With rVV10, we obtain for C2H8ClN5O (space group P-1) (-4.5% uniaxial strain along [001]) (remark: doubtful: the cell isn't fully relaxed) a hole eff. mass (directional harmonic avg.) of 4.188 mₑ, an E(ε) − E(0) of 2.475 meV/atom and a σ_uniaxial (tensile > 0) of -1.813 GPa. Calculations on BeHg2ZnTe4 (space group No. 115) with r2SCAN+rVV10+SOC yield a hole eff. mass (directional harmonic avg.) of 0.108 mₑ. With HSE06+D3, we obtain for C6Br4O6Ru2 (space group No. 12) (remark: doubtful) a hole eff. mass (directional harmonic avg.) of 5.052 mₑ. With rVV10, we obtain for SnAt2 (space group No. 166) a hole eff. mass (directional harmonic avg.) of 0.334 mₑ, a Voigt–Reuss–Hill shear modulus of 7.51 GPa, a polycrystalline Young's modulus (Hill) of 19.79 GPa, an elastic stiffness c11 of 28.56 GPa and an elastic stiffness c12 of 12.86 GPa. With DFT-PBEsol, we obtain for ScAgSe2 (space group No. 164) ((10-10) plane strained biaxially by +2.25%) (remark: doubtful: the gap is so narrow that the bands may be inverted) a hole eff. mass (directional harmonic avg.) of 0.238 mₑ. With DFT-r2SCAN, we obtain for NaAu3TiTe4 (space group No. 215) a hole eff. mass (directional harmonic avg.) of 0.307 mₑ. With r2SCAN+D3(BJ), we obtain for Hf2SnS5Se (space group No. 156) ((0001) plane strained biaxially by +3%) a hole eff. mass (directional harmonic avg.) of 0.385 mₑ and a ⟨σ∥⟩ (tension positive) of 4.541 GPa. Calculations on C6H4BCl3N2Se (space group C2/m) (at 1.5 GPa) with HSE06+D3(BJ) (remark: doubtful) yield a hole eff. mass (directional harmonic avg.) of 1.922 mₑ. With optB88-vdW, we obtain for PbGeBr4 (space group No. 12) a hole eff. mass (directional harmonic avg.) of 1.088 mₑ. With DFT-r2SCAN, we obtain for InRhF6 (space group No. 148) (remark: doubtful) a hole eff. mass (directional harmonic avg.) of 5.905 mₑ. With DFT-r2SCAN, we obtain for ZrS3 (space group P21/m) a hole eff. mass (directional harmonic avg.) of 0.727 mₑ. In the lab, ZrS3 (P21/m) shows a hole mass of 0.87 m_e (along b, nano-ARPES). With TASK, we obtain for SrCa2WN4 (space group No. 31) (remark: doubtful) a hole eff. mass (directional harmonic avg.) of 1.833 mₑ. With N12-SX, we obtain for LiScZr2O6 (space group No. 146) (remark: doubtful) a hole eff. mass (directional harmonic avg.) of 3.107 mₑ. With DFT-r2SCAN, we obtain for ramsdellite TiO2 (+1.5% strain applied along the [010] axis) a hole eff. mass (directional harmonic avg.) of 1.728 mₑ, an E(ε) − E(0) of 2.744 meV/atom and a σ_uniaxial (tensile > 0) of 5.113 GPa. In experiments on unstrained TiO2 (anatase, I41/amd), the hole mass is 0.8 m_e (298 K). With EV93, we obtain for Ga2S2Te (space group No. 109) ((110) plane strained biaxially by -3%) (remark: doubtful) a hole eff. mass (directional harmonic avg.) of 0.654 mₑ. Calculations on C6N6S3 (space group No. 4) with rVV10 yield a hole eff. mass (directional harmonic avg.) of 3.269 mₑ. With PBEsol+D3(BJ), we obtain for NaAlTe2 (space group P-3m1) a hole eff. mass (directional harmonic avg.) of 0.354 mₑ, a Voigt–Reuss–Hill shear modulus of 26.49 GPa, a polycrystalline Young's modulus (Hill) of 66.02 GPa, an elastic stiffness c11 of 92.61 GPa and an elastic stiffness c12 of 32.43 GPa. Calculations on Ca4Mg2As2BiSb (space group No. 8) with PBEsol+D3 yield a hole eff. mass (directional harmonic avg.) of 0.373 mₑ. Calculations on Na2ScCoO4 (space group No. 10) with DFT-r2SCAN yield a hole eff. mass (directional harmonic avg.) of 2.977 mₑ. With r2SCAN+D3(BJ), we obtain for C32H30O8S2 (space group No. 2) (at 1.5 GPa) (remark: doubtful: the cell isn't fully relaxed) a hole eff. mass (directional harmonic avg.) of 5.796 mₑ. With DFT-r2SCAN, we obtain for ZrGeSiN4 (space group No. 74) (+1% (001) biaxial strain, out-of-plane dimension fixed) a hole eff. mass (directional harmonic avg.) of 0.758 mₑ, an E(ε) − E(0) of 3.514 meV/atom and a ⟨σ∥⟩ (tension positive) of 5.540 GPa. Calculations on C2H7N3S2 (space group No. 2) (at 3 GPa) with r2SCAN+D3(BJ) (remark: doubtful: the cell may not be fully relaxed) yield a hole eff. mass (directional harmonic avg.) of 3.284 mₑ. Calculations on Na2PtF6 (space group No. 164) with DFT-PBEsol yield a hole eff. mass (directional harmonic avg.) of 3.299 mₑ. With GLLB-SC, we obtain for InAl3P4 (space group No. 38) (using the GaAl3P4 cell parameters) a hole eff. mass (directional harmonic avg.) of 0.360 mₑ. With r2SCAN+SOC, we obtain for CsScS2 (space group P63/mmc) (at 2 GPa) a hole eff. mass (directional harmonic avg.) of 0.664 mₑ. Calculations on thiourea (CH4N2S) (space group No. 62) (at 2 GPa) with vdW-DF (remark: doubtful) yield a hole eff. mass (directional harmonic avg.) of 1.166 mₑ. Calculations on GeHfO3 (space group No. 221) (at 9 GPa) with TASK (remark: doubtful) yield a hole eff. mass (directional harmonic avg.) of 1.441 mₑ. Calculations on C4H6Cl10Ge4 (space group No. 2) with rVV10 yield a hole eff. mass (directional harmonic avg.) of 1.604 mₑ. With DFT-PBEsol, we obtain for LaAlSe3 (space group No. 167) a hole eff. mass (directional harmonic avg.) of 0.302 mₑ. Calculations on Zn4SeTe2S (space group No. 8) (ε = +1.6% along [001], all other strain components zero) with GLLB-SC yield a hole eff. mass (directional harmonic avg.) of 0.303 mₑ. Calculations on MgZn3S4 (space group No. 156) with DFT-PBEsol yield a hole eff. mass (directional harmonic avg.) of 0.472 mₑ. Calculations on KNaCeCl6 (space group No. 8) with DFT-PBEsol (remark: doubtful) yield a hole eff. mass (directional harmonic avg.) of 3.596 mₑ.